First-principles data

[r2SCAN+rVV10] monoclinic BiScSe₃ in P2₁/m: shear modulus G = 19.7 GPa, Young's modulus = 50.3 GPa, Poisson's ratio σ = 0.28, density = 5.95 g cm⁻³, K = 34.6 GPa, elastic anisotropy index Aᵁ = 1.1
[r2SCAN+rVV10] Ba6Te3SeS2 in C2/m: elastic constant C46 = 10.8 GPa
[DFT-r2SCAN] tetragonal Sc₄TiN₅ in I4/mmm: density of electronic states at εF = 0.15 per eV per atom
[DFT-r2SCAN] CaIrCu in Imma, 193Ir Mössbauer spectrum: iridium isomer shift referenced to metallic iridium = 1.23 mm/s
[DFT-r2SCAN] tetragonal YSc₈ in I4/mmm: unscreened Drude plasma frequency ħω_p = 2.92 eV, smallest principal Drude plasma energy ħω_p = 2.73 eV, energy of the lowest-lying plasmon = 12.73 eV, plasmonic quality factor −ε1/ε2 at 633 nm = 0.20, solar absorptance of an opaque sample = 47 %, VLT (10 nm film) = 40 %
[DFT-r2SCAN] orthorhombic Zr₃Pt₃Zn₂Al in Amm2: calculated energy gap including spin-orbit interaction = 0.00 eV
[DFT-r2SCAN] Fe6AlGe in P4/mmm: net magnetic moment μ = 1.88 μ_B/atom
[DFT-r2SCAN] orthorhombic Y₂Sc₃In₄ in Pnma: formation enthalpy = -0.57 eV/atom
[DFT-r2SCAN] Sc3Ru2Zn in P4/mmm: λ_dip (reflectance) = 390 nm, reflectivity at the dip = 39 %
[r2SCAN with spin–orbit coupling] RbCaH2F in P4/mmm: energy separation of the spin-split valence bands = 0.00 meV, spin-splitting coefficient αVB = 0.00 eV Å, energy separation of the spin-split conduction bands = 0.00 meV, conduction-band spin-splitting coefficient α = 0.00 eV Å
[DFT-r2SCAN] Y4AgSeS2 in P2/m: N_4d(EF) of Ag in states/(eV·Ag atom) = 0.049, N_4d(EF) of Y in states/(eV·Y atom) = 0.93, N_4p(EF) of Se in states/(eV·Se atom) = 0.10, N_3p(EF) of S in states/(eV·S atom) = 0.10
[DFT-r2SCAN] tetragonal NaAlSe₂ in I4/mcm: formation enthalpy = -1.21 eV/atom
[DFT-r2SCAN] orthorhombic Ca₃Pd₂Au in Cmmm: density of electronic states at εF = 0.28 per eV per atom
[DFT-r2SCAN] orthorhombic LaHo₂TaO₇ in Cmcm: atomic volume = 13.6 Å³ per atom
[DFT-r2SCAN] tetragonal Zr₄MnFe₃ in P4/mmm: mean Bader charge on zirconium atoms = 1.15 e, mean Bader charge on manganese atoms = -0.85 e, mean Bader charge on iron atoms = -1.25 e
[DFT-r2SCAN] rhombohedral Mg₂Pd₃Bi₂ in R3m: mean imaginary dielectric constant ε₂ due to interband transitions at wavelengths of 800 to 2500 nm = 18
[DFT-r2SCAN] rhombohedral Sr₄MgGa₂ in R3̄m: N_4d(EF) of Sr in states/(eV·Sr atom) = 0.48, N_4s(EF) of Ga in states/(eV·Ga atom) = 0.009, N_4p(EF) of Ga in states/(eV·Ga atom) = 1.23
[DFT-r2SCAN] orthorhombic PdIn₆Sn₂ in Amm2: main component Vzz of the EFG tensor at Pd = -1.87 ×10²¹ V/m², electric field gradient asymmetry η at the palladium nucleus = 0.94, modulus of the palladium nuclear quadrupole coupling e²Qq/h = 29.8 MHz, highest-frequency Pd NQR line = 7.96 MHz, main component Vzz of the EFG tensor at Sn = -5.03 ×10²¹ V/m², electric field gradient asymmetry η at the tin nucleus = 0.70
[DFT-r2SCAN] orthorhombic Pt₁₄AuIn in Amm2: distance between the nearest platinum and indium atoms = 2.77 Å, nearest-neighbour Pt–Pt distance = 2.77 Å, distance between the nearest gold and indium atoms = 2.78 Å
[DFT-r2SCAN] monoclinic Rh₃Bi₂Te₂ in P2₁/c: density of states at the Fermi level with spin-orbit coupling = 0.73 per eV per atom
[DFT-r2SCAN] orthorhombic RbFeS₂ in Immm: mean-field estimate of the ordering temperature = 2070 K, Curie–Weiss temperature = -2460 K, magnon bandwidth W = 247 meV, maximum magnon velocity = 100 km s⁻¹; vs observed: RbFeS2 (C2/c): highest magnon energy = 203 meV (roughly, at 4 K, by inelastic neutron scattering, on a powder)
[DFT-r2SCAN] MgPd5Bi in P4/mmm: CIELAB lightness L* = 83, a* = 0.00, color parameter b* = 2, C* (CIELAB color) = 2
[DFT-r2SCAN] rhombohedral ZnZr₄S₈ in R3̄m: mean Bader charge on zinc atoms = 1.02 e, mean Bader charge on zirconium atoms = 2.07 e, mean Bader charge on sulfur atoms = -1.16 e
[DFT-r2SCAN] orthorhombic Mo₂O₄(P₂O₇) in Pnma: electron mass parallel to the b-axis = 1.4 m_e, electron effective mass along [100] = 9.2 m_e